Computed values

1. CsLaCdTe3 (Cmcm): r²SCAN volume per atom 41.0 Å³/atom [observed: volume 39.28 Å³/atom (293 K, diffraction)]
2. CdVF4 (Cmmm, orthorhombic): r²SCAN+U volume per atom 13.9 Å³/atom
3. Na2HgF6 (P-31m, trigonal): r²SCAN volume per atom 14.1 Å³/atom
4. Fe4O5(OH)3 (P1, triclinic): r²SCAN+U volume per atom 9.9 Å³/atom
5. PdPb3 (Cmce): r²SCAN volume per atom 26.1 Å³/atom
6. Cu2ZnB2S5 (C2, monoclinic): HSE volume per atom 17.2 Å³/atom
7. Rb2MnSe2 (Ibam): HSE volume per atom 33.7 Å³/atom [observed: volume 33.13 Å³/atom (diffraction)]
8. arsenic(V) chloride (AsCl5) (P1, triclinic): r²SCAN+D3 volume per atom 31.6 Å³/atom